First-principles data

## HfTiO4 (C2/m), (100) surface, 5.0 Å film
GGA-PBEsol results
E_vac − E_CBM: 3.6 eV

## AlB4P5 (Cm, No. 8), neutral B-site vacancy (site 3 of 4), 30-atom cell, μ_i = μ_i(pure element)
PET-OMat-S (machine-learned potential) results
formation energy: 3.0 eV

## Cu2S, (001) film, about 8 Å thick
GGA-PBEsol results
unit cell dimension a: 5.707 Å
lattice constant b: 5.707 Å
mean NN distance: 2.202 Å
out-of-plane distance between the outermost atoms: 6.422 Å

## beta-NaFeO2-type ZnGeN2, (100) facet, t_film = 5.4 Å
HSE06@PBE results
calculated band-gap energy: 2.9 eV
experimental value: bulk ZnGeN2 (Pna21): band gap = 3.2 eV (powder, diffuse reflectance at room temperature)

## Ta3Nb3C2N4 (Cm, No. 8), neutral Ta-site vacancy (next to 1 C and 5 N), 36-atom cell, μ_i = μ_i(pure element)
PET-MAD-S 1.6 (machine-learned potential) results
formation energy: 2.1 eV

## CsKSe (F-43m), (110) surface, 5.7 Å film
GGA-PBEsol results
E_vac − E_CBM: 1.4 eV

## GaAl5P2As4 (Cm, No. 8), (010) facet, t_film = 6.0 Å
MACE-MPA-0+D3(BJ) (machine-learned potential) results
E_surf: 1.0 J/m²

## Hf2ZrS2Se4, Hf-site Nb (next to 1 S and 5 Se) in a sheet, 1-in-6 replacement
HSE results
remark: doubtful
calculated largest eigenvalue gap in the neighborhood of the Fermi level: 0.743 eV
total spin magnetic moment of the cell: 1 Bohr magnetons
maximum site-projected spin moment: 0.639 Bohr magnetons

## Y2Ge2Te5 (P-3m1, No. 164), Ge-site Sn, 1-in-8 replacement
rVV10 results
energy of substitution: -0.4 eV

## corundum-type Ti2O3 (R-3c), (0001) surface, 6.9 Å film
GGA-PBEsol results
electron work function: 3.1 eV
experimental value: Ti2O3 (R-3c): work function = 3.9 eV (single crystal, (10-12) face, UHV cleaved)

## WMoS4 (R3m, No. 160)
PBE0@PBE results
calculated largest eigenvalue gap in the neighborhood of the Fermi level: 1.979 eV
calculated ε(lowest unoccupied) − ε(highest occupied): 1.979 eV
experimental value: Mo0.5W0.5S2 (R3m): optical gap = 1.87 eV (nanostructure, 1 layer, 295 K, reflectance contrast)

## MgBe3O4 (Cm), (010) surface, 5.7 Å film
PBE0@PBE results
ionization potential: 7.8 eV

## LaYSc2O6 (Cm, No. 8), (010) facet, t_film = 3.5 Å
TPSS results
ionization potential: 5.2 eV

## cinnabar-type CdTe (P3121)
GGA-PBE results
unit cell dimension a: 4.614 Å
lattice constant c: 10.51 Å

## Cs2CdSe2O6 (R-3m, No. 166), Cd-site Al, 1-in-4 replacement
PW91 results
remark: doubtful: it includes the strain energy of another functional's geometry
energy of substitution: -1.3 eV

## CoNiCd2Sb8 (P-1)
GGA-PBEsol results
density of states within about 0.4 eV of the Fermi energy: 0.612 states/eV per atom

## Ga3Te2Se (Cm, No. 8), 2D sheet, 1L
HSE06@PBE results
E_vac − E_CBM: 3.3 eV

## Mg2CdO3 (P-3m1, No. 164), O-site N (next to 3 Cd and 3 Mg), 1-in-12 replacement
GGA-PBE results
remark: doubtful
total spin magnetic moment of the cell: 1 Bohr magnetons
maximum site-projected spin moment: 0.437 Bohr magnetons

## GaPO4 (I-4, No. 82), neutral P interstitial, 30-atom supercell
HSE06@PBE results
calculated ε(lowest unoccupied) − ε(highest occupied): 2.204 eV
total spin magnetic moment of the cell: 1 Bohr magnetons
maximum site-projected spin moment: 0.228 Bohr magnetons

## BiSbTe3 (R3m, No. 160), 2D sheet, 1L
r²SCAN results
remark: doubtful
E_vac − E_CBM: 4.1 eV

## chalcopyrite CuGaSe2 (I-42d), (110) surface, 8.0 Å film
HSEsol results
calculated minimum vertical band gap: 1.961 eV
experimental value: bulk CuGaSe2 (chalcopyrite, I-42d): band gap = 1.67 eV (direct)

## Ru3Pt (Imm2, No. 44), neutral Ru antisite on the Pt site, 36-atom supercell
r²SCAN results
density of states within about 0.4 eV of the Fermi energy: 1.024 states/eV per atom

## Na12Zn2SeS7 (P3m1, No. 156)
PET-OMat-S (machine-learned potential) results
v_t (polycrystal): 2.366 km s⁻¹
Debye temperature from elastic constants: 279.6 K

## Ni3C (R-3c)
PET-OMat-S (machine-learned potential) results
atomic volume: 10 Å³/atom